Calculated properties

perovskite KZnF3 was studied in LDA, where its VRH Poisson's ratio equals 0.315, its longitudinal sound velocity v_l (polycrystalline) equals 5.968 km s⁻¹, its S-wave velocity of the polycrystalline material equals 3.105 km s⁻¹ and its Debye temperature Θ_D from the average sound velocity equals 444.2 K. In the lab, it shows a Poisson's ratio of 0.289 (cubic perovskite, 295 K, Hill average of measured single-crystal elastic constants, ultrasonic pulse), a longitudinal speed of sound of 5.733 km/s (perovskite, 295 K, Hill average of measured single-crystal constants, ultrasonic pulse), a transverse speed of sound of 3.121 km/s (cubic perovskite, 295 K, isotropic Hill average of measured single-crystal elastic constants, ultrasonic pulse) and a Debye temperature of 437.3 K (perovskite, 295 K, from elastic constants, Hill average of measured single-crystal constants, ultrasonic pulse).
Within PET-OMAD-S (machine-learned potential), TiSiC (I-4m2) is found to have a C11 of 253.2 GPa, a C12 of 114.3 GPa, a C13 of 75.88 GPa, a C33 of 424.5 GPa and a C44 of -5886 GPa.
Within PBE+D3(BJ), orthorhombic SiS2 is found to have a calculated min. direct gap of 2.961 eV.
Within r2SCAN, face-centered cubic K is found to have a cell volume per atom of 76.8 Å³/atom. Experimentally, K (Im-3m) has a volume of 72.23 Å³/atom (78 K, diffraction).
BaGaSnH (P3m1) was studied in LAK, where its cell volume per atom equals 25.8 Å³/atom.
Within PET-OMAD-S (machine-learned potential), AlNi (R-3m) is found to have a C44 of 57.10 GPa, a VRH Poisson's ratio of 0.307, a longitudinal sound velocity v_l (polycrystalline) of 6.123 km s⁻¹, a S-wave velocity of the polycrystalline material of 3.233 km s⁻¹ and a Debye temperature Θ_D from the average sound velocity of 467.1 K. As measured, AlNi (Pm-3m) has a Poisson's ratio of 0.318 (ultrasonic pulse-echo).
Cd3HgTe4 (P-43m) was studied in LDA, where its cell volume per atom equals 32.7 Å³/atom.
AlB2-type VB2 (P6/mmm) was studied in PBEsol, where its cell volume per atom equals 7.7 Å³/atom. Experimentally, it has a volume of 7.82 Å³/atom (diffraction).
zinc-blende SnGe (biaxially strained by -1.6% in the (001) plane) was studied in GFN1-xTB (tight binding), where its energy difference ΔE with respect to the unstrained lattice equals 3.179 meV per atom and its mean biaxial stress (tension positive) equals -1.149 GPa.
Ir was studied in r2SCAN, where its cell volume per atom equals 14.3 Å³/atom. Experiment gives it a volume of 14.15 Å³/atom (diffraction).
InAl2P2As (I-4m2) (-1.5% biaxial strain in the (001) plane) was studied in revTPSS, where its energy difference ΔE with respect to the unstrained lattice equals 3.680 meV per atom and its mean biaxial stress (tension positive) equals -1.656 GPa.
Within r2SCAN, B2 PdCa is found to have a Debye temperature Θ_D from the average sound velocity of 235.7 K.